Computed values

Q: What does VASP (PBEsol) give for the 4H polytype of SiC containing 10^20.2 Al dopant atoms/cm³ after growth at 2200 °C with anion share 1 (remark: in holes, at the solubility limit)?
A: The log10 of the doping limit in cm⁻³ is 20.70.

Task: estimate the DFT code (r2SCAN) result for gallium-doped silicon with a dopant concentration of 10^20.4 cm⁻³, grown at 650 °C under a hydrogen partial pressure of 10^0 bar (remark: in holes, at the solubility limit).
Answer: log10 of the doping limit in cm⁻³ 19.54

Q: What does DFT (r2SCAN) give for α-Zn3P2 in P42/nmc?
A: The volume is 18.3 Å³ per atom.
In the lab, it shows a volume of 18.59 Å³/atom (diffraction).

Q: What does DFT (PBEsol) give for CsCl-type MgRh in Pm-3m?
A: The volume is 14.7 Å³ per atom.
When it is measured, the volume is 14.88 Å³/atom (diffraction).

Task: estimate the vdW-DF3-opt2 result for InAsO3 in R-3.
Answer: density ρ 5.18 g/cm^3 and formation energy with respect to competing phases 275 meV/atom

Q: What does DFT (r2SCAN) give for Na4B2O5 in C2/c?
A: The ΔH_f is -2.20 eV atom⁻¹.

Q: What does r2SCAN+rVV10 give for lead tin oxide (PbSnO2) in Pmma?
A: The magnetic moment per atom is 0.00 Bohr magnetons per atom.

Q: What does DFT (r2SCAN) give for C49 HfSi2?
A: The density ρ is 8.02 g/cm^3, the formation energy with respect to competing phases is 10 meV/atom, the cohesive energy (E_coh) is 5.79 eV atom⁻¹ and the Fermi-level density of states is 0.21 per eV per atom.
In the lab, HfSi2 (Cmcm) shows a density of 7.98 g/cm³.

Task: estimate the r2SCAN+rVV10 result for PbIBr in P-3m1.
Answer: magnetic moment per atom 0.00 Bohr magnetons per atom

Q: What does DFT (r2SCAN) give for the Mn-Cu-Be compound MnCu5Be2 in P4/mmm?
A: The density ρ is 7.40 g/cm^3, the formation energy with respect to competing phases is 35 meV/atom, the cohesive energy (E_coh) is 3.84 eV atom⁻¹ and the Fermi-level density of states is 0.30 per eV per atom.

Task: estimate the r2SCAN+D4 result for PtSeS in P3m1.
Answer: volume 20.1 Å³ per atom

Task: estimate the DFT (r2SCAN) result for AlB2-type TiB2 in P6/mmm.
Answer: ΔH_f -1.11 eV atom⁻¹
In experiments on it, the formation enthalpy is -70 kcal/mol (298 K).

Task: estimate the DFT (r2SCAN) result for rubidium calcium arsenide (RbCaAs) in P4/nmm.
Answer: volume 35.0 Å³ per atom

Q: What does DFT (r2SCAN) give for the (20-1) surface plane of lanthanum rhodium silicide (La2RhSi2) in C2/m?
A: The γ_surf is 0.66 J m-2.

Q: What does our DFT code (PBEsol) give for Si: silicon with 2 Si added, in charge state +2, structure 8544f8?
A: The energy relative to the initial configuration is -0.85 eV.

Task: estimate the RPBE result for ordered W0.75Mo0.25C(001) surface in Imm2.
Answer: DFT (RPBE) adsorption energy for N* -0.73 eV

Q: What does PET-MAD, on structures that it relaxed and DFT didn't give for the (100) surface of TiNbSi3Sb in Cmcm (remark: on (100), with the saddle 0.35 eV below the gas)?
A: The dissociative adsorption barrier of gas-phase H2 (MLIP, on MLIP-relaxed structures) is 0.00 eV.

Task: estimate the VASP (PBEsol with hybrid band edges) result for GaSe (Cd doping 10^17.3/cm³, Te doping 10^19.5/cm³, growth temp. 900°C, anion share 0.85) (remark: in holes, at the solubility limit).
Answer: log10 of the doping limit in cm⁻³ 16.39

Task: estimate the hybrid DFT (HSE06) result for rubidium sodium oxide (RbNaO) in P4/nmm.
Answer: calculated band gap E_g 3.81 eV

Q: What does DFT (PBE) give for the (211) surface plane of Ac-Ir compound AcIr in Pm-3m?
A: The γ_surf is 0.76 J m-2.

Q: What does band alignment in G0W0 (on r2SCAN's bands) give for SnTeO5(100) surface in P21/c?
A: The ionization energy (G0W0) is 9.34 eV and the E_vac − E_CBM (G_0W_0) is 6.58 eV.

Task: estimate the r2SCAN+rVV10 result for defect chalcopyrite ZnGa2Se4.
Answer: density ρ 5.21 g/cm^3, formation energy with respect to competing phases -28 meV/atom and cohesive energy (E_coh) 3.41 eV atom⁻¹
In the lab, ZnGa2Se4 (I-4) shows a density of 5.21 g/cm³ (defect chalcopyrite, structure uncertain).

Task: estimate the DFT (r2SCAN) result for BaIr2SiP in I4mm.
Answer: magnetic moment per atom 0.00 Bohr magnetons per atom

Task: estimate the DFT (r2SCAN) result for zirconium platinum gallium antimonide (Zr2Pt2GaSb) in I-42d.
Answer: ΔH_f -1.14 eV atom⁻¹

Task: estimate the hybrid DFT (HSE06) result for YOBr in P4/nmm.
Answer: calculated smallest direct band-gap energy E_g,dir 5.69 eV

Task: estimate the DFT (r2SCAN) result for sodium gold scandium oxide (Na7AuSc6O14) in P-1.
Answer: density ρ 4.24 g/cm^3 and formation energy with respect to competing phases 38 meV/atom

Task: estimate the a learned potential, on a structure that the potential relaxed and DFT didn't result for TaSiP in Pnma.
Answer: MLIP-relaxed volume (no DFT relaxation) 14.86 Å³ per atom, MLIP formation energy (MLIP-relaxed structure, no DFT relaxation) -0.599 eV atom⁻¹ and MLIP energy above competing phases (MLIP-relaxed structure, no DFT relaxation) 94 meV/atom

Task: estimate the r2SCAN+rVV10 result for the (10-11) surface of ThAl2 in P6/mmm.
Answer: work function φ 4.05 eV

Q: What does DFT (r2SCAN) give for the (112) surface plane of Ac-Pt-Pb compound AcPt2Pb2 in P4/nmm?
A: The γ_surf is 0.64 J m-2.

Q: What does r2SCAN+rVV10 give for the (110) surface plane of Ca-Sc-Pd compound CaScPd2 in Fm-3m?
A: The work function φ is 3.13 eV.

Task: estimate the r2SCAN+rVV10 result for thorium titanium fluoride (ThTiF8) in Amm2.
Answer: magnetic moment per atom 0.00 Bohr magnetons per atom

Task: estimate the VASP (PBEsol with hybrid band edges) result for aluminum-doped 4H-SiC with a doping concentration of 10^20.23 cm⁻³, grown at 2175 °C, an anion share of 1 and a hydrogen pressure of 10^−1 bar (remark: hydrogen from H2 or its compound with the anion, whichever gives it the lower chemical potential).
Answer: decimal logarithm of the hole number density per cubic centimetre 17.87, log10 of the solid solubility limit in atoms/cm³ 20.33 and dopant chemical potential relative to saturation -0.0773 eV